[DFT (r2SCAN)] RuCr in Pmma: density ρ = 9.61 g/cm3, decomposition energy ΔE_d (compound minus competing phases) = 133 meV per atom, cohesive energy (E_coh) = 4.76 eV/atom, DOS(E_F) = 1.12 per eV per atom
[DFT (r2SCAN)] Li16FeTi6NbSi8O39(O2) in Pm: largest atomic magnetic moment = 3.78 μ_B, saturation magnetization = 0.00 T, ferromagnetic stabilization energy relative to the lowest competing magnetic order = -31 meV per magnetic atom
[r2SCAN+rVV10] Zn4As2Se in P42/nmc: heat of formation = -0.36 eV/atom
[DFT (r2SCAN)] AlLaSi2 in P3m1: V/N = 22.0 A^3/atom; vs measured: AlLaSi2 (P-3m1): volume 21.80 Å³/atom (diffraction)